Calculated properties

1. rhombohedral Br6In2LaNa [R3]: HSE computed band gap 4.25 eV
2. tetragonal Cu2Sn2Zr [I4/mmm]: HSE computed band gap 0.00 eV
3. monoclinic Ge4Pb3Sn5 [Cm]: GGA-PBEsol elastic Debye temperature θ_D 179.5 K
4. Ba3Lu4O9 [R-3]: DD-r²SCANH computed direct gap E_g,dir 6.020 eV [experiment: Ba3Lu4O9 (R3): band gap 5.64 eV (powder, diffuse reflectance)]
5. hexagonal PSi2Ti3Zr3 [P-62m]: GGA-PBEsol mean atomic volume 16.7 Å^3/atom
6. LaSH [P63/mmc]: r²SCAN mean atomic volume 18.2 Å^3/atom
7. cubic hafnium(IV) sulfide [Pa-3]: TASK computed band gap 1.24 eV [experiment: HfS2 (1T octahedral layered, P-3m1): band gap 1.96 eV]
8. monoclinic Cu2Ga2Se5Zn [Cm]: HSE computed direct gap E_g,dir 1.032 eV
9. orthorhombic AuCdSr2 [Amm2], in the Sr2MgAu lattice: GGA-PBEsol room-temperature resistivity 26.4 μΩ cm
10. tetragonal CoPt2Sc3 [P4/mmm]: HSE total magnetic moment per atom 0.14 μ_B/atom
11. Co2Ga2Ge [P-3m1]: r²SCAN softest optical mode frequency at q = 0 (negative if unstable) 143.6 1/cm
12. tetragonal CaInZn2 [P4/mmm]: MS2 (remark: doubtful) mean Fermi speed 8.420 10⁵ m/s
13. monoclinic HfNbSe8Zr2 [C2/m], (100) in-plane biaxial strain of +2%: r²SCAN+rVV10 cell length a 12.51 Å, unit-cell parameter b 7.549 Å, unit-cell parameter c 9.084 Å, ρ 5.961 g/cm³, average nearest-neighbor distance 2.645 Å, minimum first-shell coordination distance d_min of Nb 2.623 Å
14. monoclinic AgCu2FrSe2 [C2/m], (010) in-plane biaxial strain of +1%: GGA-PBEsol softest optical mode frequency at q = 0 (negative if unstable) 40.36 1/cm, relative permittivity ε_r (electronic contribution, averaged over directions) 5.448, long-wavelength index of refraction (isotropic average) 2.334
15. monoclinic BiClInLaS4 [Cm]: r²SCAN conduction-band effective mass 0.49 m_0
16. trigonal As2LaZn2 [P-3m1]: r²SCAN phonon-induced electrical resistivity parallel to the basal plane at room temperature 41.70 μΩ cm, phonon-induced electrical resistivity in the c direction at room temperature 390.7 μΩ cm, electron-phonon interaction constant lambda 0.648, electronic mean free path at room temperature 3.384 nm
17. InScAl6N8 [P3m1]: PET-MAD-S 1.6 (machine-learned potential) (remark: without LO-TO splitting) highest-frequency Γ mode without LO–TO splitting 804 1/cm
18. tetragonal Mg2ScZn [P4mm]: r²SCAN average DOS within approximately ±0.2 eV of the Fermi level 0.721 states/eV per atom, unscreened plasma energy averaged over polarisation directions 4.797 eV, free-carrier plasma energy in the ab plane 4.927 eV, ω_p ∥ c 4.527 eV, (ρλ)_avg over directions 12.46 10⁻¹⁶ Ω m², basal-plane resistivity scaling figure of merit (ρ_0λ) 12.17 10⁻¹⁶ Ω m²
19. Mg3ZrTi2N6 [C2/m]: BLYP (remark: doubtful) conduction-band effective mass 0.46 m_0
20. La2RhSe [P4/mmm]: r²SCAN ρ 6.956 g/cm³, average nearest-neighbor distance 3.006 Å, cell length a 4.272 Å, unit-cell parameter c 6.012 Å, average of the 6 shortest interatomic distances from the Rh site 3.016 Å
21. cubic disilver oxide [Fm-3m]: PBEsol0 (remark: doubtful: the run may have ended in a false, metastable or unconverged electronic or spin state) computed direct gap E_g,dir 0.620 eV [experiment: Ag2O (Pn-3m): band gap 1.2 eV (approximate value)]
22. cubic Rh2ZnZr [Fm-3m], in the TiRh2Zn lattice: rev-vdW-DF2 computed band gap 0.00 eV
23. rhombohedral Cu2LaPd [R3m]: PET-OMat-S (machine-learned potential) softest optical mode frequency at q = 0 (negative if unstable) 75.87 1/cm
24. CdZn2SeTe2 [P3m1]: Stillinger-Weber (force field) mean atomic volume 28.0 Å^3/atom